Calculated properties

[r2SCAN+D3(BJ)-ATM] anatase titanium(IV) oxide, strained +3% in shear between [001] and [100] (remark: without LO-TO splitting): highest-frequency Γ mode without LO–TO splitting = 637 cm^-1; vs measured: unstrained TiO2 (anatase, I41/amd): highest zone-centre phonon 639 cm⁻¹ (powder, Raman)
[rVV10] AlBiSe (P21/m) (remark: without LO-TO splitting): highest-frequency Γ mode without LO–TO splitting = 365 cm^-1
[DFT-HSE06] BiRh2Ti2As (P-4m2, tetragonal) (remark: without LO-TO splitting): highest-frequency Γ mode without LO–TO splitting = 292 cm^-1
[DFT-PBEsol] TaIrRhZn (I-4m2), -0.75% uniaxial strain along [001] (remark: without LO-TO splitting): highest-frequency Γ mode without LO–TO splitting = 204 cm^-1
[HISS] BiMgO3 (R-3, rhombohedral), +2% biaxial strain in (10-10), no Poisson relaxation (remark: without LO-TO splitting): highest-frequency Γ mode without LO–TO splitting = 628 cm^-1
[PET-OMat-S (machine-learned potential)] Al2GaBAs4 (Pmm2, orthorhombic) (remark: without LO-TO splitting): highest-frequency Γ mode without LO–TO splitting = 574 cm^-1
[DFT-PBEsol] NiCoZr2 (P2_1/m, monoclinic), (001) in-plane biaxial strain of -0.5% (remark: without LO-TO splitting): highest-frequency Γ mode without LO–TO splitting = 225 cm^-1
[DFT-PBEsol] GaIn2Lu2N5 (R-3m, rhombohedral) (remark: without LO-TO splitting): highest-frequency Γ mode without LO–TO splitting = 584 cm^-1
[DFT-PBEsol] Ca3NF3 (P2_1/m, monoclinic) (remark: without LO-TO splitting): highest-frequency Γ mode without LO–TO splitting = 499 cm^-1
[DFT-PBEsol] In2LiPd (Fm-3m, cubic) (remark: without LO-TO splitting): highest-frequency Γ mode without LO–TO splitting = 313 cm^-1
[MACE-MPA-0 (machine-learned potential)] Ga2Cu2Y (I4/mmm, tetragonal) (remark: without LO-TO splitting): highest-frequency Γ mode without LO–TO splitting = 223 cm^-1
[DFT-r2SCAN] Pd2CaAsP3 (Imm2, orthorhombic), (001) in-plane biaxial strain of -1.2% (remark: without LO-TO splitting): highest-frequency Γ mode without LO–TO splitting = 519 cm^-1